First-principles data

K3TmV2O8 (space group P-3m1) | r2SCAN | volume 16.0 A^3/atom; vs experiment: volume = 16.29 Å³/atom (293 K, diffraction)
NaCuMnO4 (space group #6) | r2SCAN+U | volume 11.4 A^3/atom
RbZnAs (space group #194) | r2SCAN | volume 28.3 A^3/atom
corderoite (Hg3S2Cl2) | PBE | volume 27.8 A^3/atom; vs experiment: volume = 25.52 Å³/atom (diffraction)
V7O12 (space group #2) | r2SCAN+U | volume 10.5 A^3/atom
ScTiZn2 (space group #225) | PBE | volume 17.2 A^3/atom
BaP2N4 (space group Ima2) | PBE | volume 13.6 A^3/atom
Li3Co5O8 (space group #10) | r2SCAN+U | volume 8.4 A^3/atom
Ca2Ni3Ru3B4 (space group #44) | r2SCAN | volume 12.1 A^3/atom
orthorhombic Sr2Si (space group Pnma) | PBE | volume 33.5 A^3/atom; vs experiment: volume = 33.35 Å³/atom (diffraction)
SrCo3O6 (space group P-31c) | r2SCAN+U | volume 12.0 A^3/atom
TlSrI3 (space group Pnma) | r2SCAN+rVV10 | volume 42.5 A^3/atom
LuSbTe (space group P4/nmm) | r2SCAN+rVV10 | volume 27.1 A^3/atom
calcium ferrate(IV) (CaFeO3) (space group #146) | r2SCAN+U | volume 11.8 A^3/atom
LiLu2NbO6 (space group P-1) | HSE06 | volume 12.3 A^3/atom
RuIrO4 (space group #65) | r2SCAN | volume 10.5 A^3/atom